Computed values

| Crystal | Space group | Case | Theory | Remark | Result | measured |
|---|---|---|---|---|---|---|
| CoFe3Li4O8 | R-3m | [0001] axis strained by +1%, remaining dimensions unchanged | GGA-PBE | - | magnetic moment per atom 0.85 Bohr magnetons per atom | - |
| GaSb3Se3Te3 | P3m1 | - | optB88-vdW | - | calculated E_gap 0.31 eV | - |
| Ru3NbTaTi | Pmm2 | under 4 GPa | r²SCAN | - | volume per atom 15.1 Å³/atom | - |
| BiSbSTe2 | - | two-dimensional (2D) nanosheet, +1.5% in-plane biaxial strain | GGA-PBEsol | doubtful | ionisation energy 5.30 eV | - |
| TiTaB2 | R-3m | - | GGA-PBEsol | - | volume per atom 11.6 Å³/atom | - |
| B2 RuAl | Pm-3m | at 3 GPa | LAK | without LO-TO splitting | maximum zone-center phonon frequency (no LO-TO splitting) 324 cm^-1 | - |
| Pb2TiNbO6 | P4/mmm | - | TPSS | - | magnetic moment per atom 0.03 Bohr magnetons per atom | - |
| Cs2AgYCl6 | Fm-3m | - | GGA-PBEsol | - | average electronic part of the relative permittivity 3.317; direction-averaged n(0) 1.821; linear birefringence (e-ray index minus o-ray index) 0.000; lowest optical phonon frequency at Γ (imaginary shown as negative) 10.11 cm^-1 | - |
| NbTi3ZrN5 | I4mm | biaxially strained by -1.2% in the (001) plane | GGA-PBEsol | - | D(E) averaged from about 0.2 eV below to about 0.2 eV above EF 0.355 states/eV per atom; average in-plane normal stress (+ tensile, − compressive) -9.266 GPa | - |
| CrAgSeTe | R3m | - | MS2 | doubtful: it includes the strain energy of another functional's geometry | enthalpy of formation -0.32 eV per atom | - |
| CoRuTaTi | P4mm | - | SCAN | doubtful: it includes the strain energy of another functional's geometry | enthalpy of formation -0.55 eV per atom | - |
| Ni3PdSi4 | Pm | -1% uniaxial deformation along [001] | GFN1-xTB (tight binding) | doubtful: it relaxed to a cell whose proportions differ from the given one's by over 8% | volume per atom 14.3 Å³/atom | - |
| osbornite (TiN) | - | biaxially strained by +2% in the (001) plane | GGA-PBE | - | D_calc 5.183 g cm⁻³; avg. NN distance rNN 2.109 Å; shortest N–neighbor distance in the first coordination shell 2.109 Å; maximum distance from N to its first-shell neighbors 2.168 Å; relative change in the (001) interplanar spacing -0.795 % | unstrained TiN (face-centred cubic, Fm-3m): density = 5.4 g/cm³ (298 K) |
| NiKNaF4 | I4mm | (001) plane strained biaxially by +2.4%, remaining dimensions unchanged | GGA-PBEsol | - | avg. NN distance rNN 2.122 Å; shortest Na–neighbor distance in the first coordination shell 2.442 Å; maximum distance from Na to its first-shell neighbors 2.872 Å | - |
| PdCo | P3m1 | - | AM05 | - | D(E) averaged from about 0.2 eV below to about 0.2 eV above EF 0.933 states/eV per atom; near-EF spin polarization -67.65 %; largest local spin magnetic moment μ_spin 1.914 Bohr magnetons | PdCo (alloy, Fm-3m): ordered moment = 2 μB (for Co, neutron diffuse scattering) |
| CuNiCo2 | Cm | - | LDA | - | D(E) averaged from about 0.2 eV below to about 0.2 eV above EF 1.188 states/eV per atom; mean magnitude of the group velocity on the Fermi surface 2.143 10⁵ m/s; near-EF spin polarization -67.08 %; largest local spin magnetic moment μ_spin 1.451 Bohr magnetons | - |
| Zn6HgBeS8 | P3m1 | - | PBE+D3(BJ) | - | CBM effective mass 0.22 m_e | - |
| WSnS4 | - | two-dimensional (2D) nanosheet | GGA-PBEsol | doubtful: it includes the strain energy of another functional's geometry | enthalpy of formation -0.34 eV per atom | - |
| IrP4 | Immm | - | r²SCAN+rVV10 | doubtful: it includes the strain energy of another functional's geometry | enthalpy of formation 0.15 eV per atom | - |
| Al4Pt | Ccce | - | LDA | - | calculated E_gap 0.00 eV | - |
| Ga3AlN4 | Pm | -3% biaxial strain in the (001) plane | SevenNet-l3i5 (machine-learned potential) | - | strain-induced change in total energy 23.41 meV/atom; average in-plane normal stress (+ tensile, − compressive) -11.23 GPa | - |
| Mo3W2 | Fmmm | - | EAM (force field) | without LO-TO splitting | maximum zone-center phonon frequency (no LO-TO splitting) 273 cm^-1 | - |
| anatase-type ZrO2 | - | - | GGA-PBEsol | - | calculated minimum direct band gap 4.103 eV | ZrO2 (monoclinic, P21/c): smallest direct gap = 5.3 eV (electron energy loss spectroscopy) |
| TiZrN2I2 | Pmm2 | - | PBE+D3(BJ) | - | enthalpy of formation -1.45 eV per atom | - |
| MgIn4P4O | P-43m | - | MACE-MPA-0 (machine-learned potential) | without LO-TO splitting | maximum zone-center phonon frequency (no LO-TO splitting) 393 cm^-1 | - |
| LiIn2Sn | Fm-3m | - | r²SCAN | - | enthalpy of formation -0.05 eV per atom | - |
| HfSiO4 | P-4m2 | - | GGA-PBE | - | enthalpy of formation -2.62 eV per atom | HfSiO4 (I41/amd): formation enthalpy = -2050 kJ/mol (powder, 298 K, drop solution calorimetry) |
| ZnK3H5 | I4/mcm | biaxially strained by -0.75% in the (001) plane | HSE06@PBE | - | calculated minimum direct band gap 4.857 eV | - |
| NbRu2Al | Fm-3m | - | GGA-PBE | - | volume per atom 14.8 Å³/atom | volume = 14.43 Å³/atom (diffraction) |
| NbSe2 | R-3m | - | PBE+D3(BJ) | - | D(E) averaged from about 0.2 eV below to about 0.2 eV above EF 0.592 states/eV per atom; mean magnitude of the group velocity on the Fermi surface 4.740 10⁵ m/s; direction-averaged Drude plasma frequency 4.247 eV; in-plane Drude plasma frequency 4.938 eV; ħω_p,c 2.309 eV; directionally averaged resistivity–mean free path product 14.00 10⁻¹⁶ Ω m² | NbSe2 (P63/mmc): plasma energy = 2.71 eV (in the basal plane, from the integrated optical conductivity, on a single crystal), plasma energy = 1.21 eV (along c, from the integrated optical conductivity, on a single crystal) |
| beta-CsCl | - | biaxially strained by -2% in the (001) plane | GGA-PBEsol | - | D_calc 3.523 g cm⁻³; avg. NN distance rNN 3.381 Å; shortest Cs–neighbor distance in the first coordination shell 3.381 Å; maximum distance from Cs to its first-shell neighbors 3.471 Å; relative change in the (001) interplanar spacing 0.602 % | unstrained CsCl (halite type, Fm-3m): density = 3.23 g/cm³ (high-temperature phase) |
| CuCaO2 | P4/mmm | - | PBE+D4 | - | volume per atom 11.9 Å³/atom | - |